tetragonal HfO2 [P42/nmc, no. 137], -2.4% isotropic strain within the (100) plane | HSE06 | calculated smallest valence-to-conduction band gap at the same k-point: 6.326 eV | strain energy Es: 14.12 meV atom⁻¹ | mean in-plane normal stress in the tension-positive convention: -8.784 GPa [experiment: unstrained HfO2 (monoclinic, P21/c): smallest direct gap = 5.61 eV (powder, 300 K, diffuse reflectance)]
cubic Mg2Ta2O7 [Fd-3m, no. 227] | HISS+SOC | calculated smallest valence-to-conduction band gap at the same k-point: 5.277 eV
trigonal Tl2ZrF6 [P-3m1, no. 164], +3% (0001) biaxial strain, out-of-plane dimension fixed | TASK | calculated smallest valence-to-conduction band gap at the same k-point: 7.409 eV
monoclinic Pb3CdSe4 [C2/m, no. 12], -1.5% isotropic strain within the (010) plane | PBEsol | calculated smallest valence-to-conduction band gap at the same k-point: 0.664 eV
RbPtO6Cl [P312], +1% uniaxial strain along [0001] | optB88-vdW | calculated smallest valence-to-conduction band gap at the same k-point: 0.978 eV
rhombohedral KLuTe2 [R-3m, no. 166] | r2SCAN+D3(BJ) | calculated smallest valence-to-conduction band gap at the same k-point: 2.740 eV
monoclinic PdSiS3 [C2/m, no. 12] | HSE06 | calculated smallest valence-to-conduction band gap at the same k-point: 2.590 eV
orthorhombic PbZnSe2 [Pmn21, no. 31] | LDA | calculated smallest valence-to-conduction band gap at the same k-point: 1.435 eV